formula, space group, case, experimental value, method, computed band gap [eV]
Cs2AgYF6, P4/mmm, P4/mmm order with 67% unlike pairs, -, DFT-LDA, 1.9
NaNO3, R32, +6.75% shear strain between [1-100] and [0001], -, hybrid DFT (HSE06), 4.9
ordered Mo0.25W0.75S2, R3m, "-2.25% biaxial strain in the (0001) plane, other dimensions held", "Mo0.25W0.75S2 (R3m): optical gap = 1.9 eV (nanostructure, 1 layer, 295 K, reflectance contrast)", PBE+D3(BJ), 0.9
CeNiSi2, Cmcm, "-3% biaxial strain in the (001) plane, other dimensions held", "unstrained CeNiSi2 (Cmcm): band gap = 0 eV (a metal, no gap)", PBE+rVV10L, 0.0
GaAl2N3, P3m1, +3% biaxial strain in the (0001) plane, "GaAl2N3 (alloy, P63mc): band gap = 4.87 eV (film, optical transmittance and reflectance)", GW (G0W0@LDA), 3.8
ZnCl2, R-3m, at 1 GPa, -, r2SCAN+D3(BJ), 4.9
ordered SnSe1.25S0.75, Cm, -1% biaxial strain in the (010) plane, -, HSE06@PBE, 1.1
SnSeTe, P3m1, -2.25% uniaxial strain along [1-100], -, SCAN, 0.0
cubic Ba2BiTaO6, Fm-3m, +1.5% uniaxial strain along [001], "Ba2BiTaO6 (R-3): band gap = 3.2 eV (film, 40 nm, optical absorption)", LAK, 3.3
AlCl3, C2/m, "-2.25% biaxial strain in the (001) plane, other dimensions held", -, HSE06@PBE, 6.6
ordered MoS1.5Te0.5, -, "two-dimensional crystal, +1.5% biaxial strain in its plane", -, DFT (r2SCAN), 1.2
ordered In0.5Al0.5N, Cm, -, "In0.5Al0.5N (alloy, wurtzite, P63mc): optical gap = 2.56 eV (film, sputtered on sapphire, degenerate n-type 10^20-10^21 cm-3, Burstein-Moss shifted)", r2SCAN0, 3.3
HfSSe, P3m1, "+2% uniaxial strain along [11-20], other dimensions held", -, GW (G0W0@PBE), 1.4
Sc4InAl2GaN8, P2/m, -1% uniaxial strain along [010], -, r2SCAN+rVV10, 1.2
ordered In0.5Ga0.5N, P3m1, -, "In0.5Ga0.5N (alloy, wurtzite, P63mc): band gap = 1.75 eV (film, 295 K, optical absorption)", GW (G0W0@PBE), 1.0
CoSbS, P2_13, "-1.5% uniaxial strain along [001], other dimensions held", "unstrained CoSbS (pararammelsbergite type, Pbca): band gap = 0.5 eV (thermal gap, from data above 600 K, resistivity vs temperature)", DFT-LDA, 0.5
ordered Sn0.25Si0.75O2, C2/m, -, -, PBE+D3(BJ), 3.5
Si2CO6, C222, -, -, PBE0@PBE, 8.7
ordered HfS0.5SeTe0.5, P3m1, -2.4% biaxial strain in the (0001) plane, -, DFT-LDA, 0.0
IrNi3Si4, Pmc21, -, -, DFT (PBEsol), 0.0
Rb2CsScF6, I4/m, -, -, LAK, 6.5
Ga7BAs8, Pm, -, -, DFT-LDA, 0.3
ordered Rb0.4K0.6Cl, C2/m, +1% biaxial strain in the (001) plane, -, DFT (PBEsol), 4.9
Ba2SnTiO6, Fm-3m, -, -, PBE0, 5.0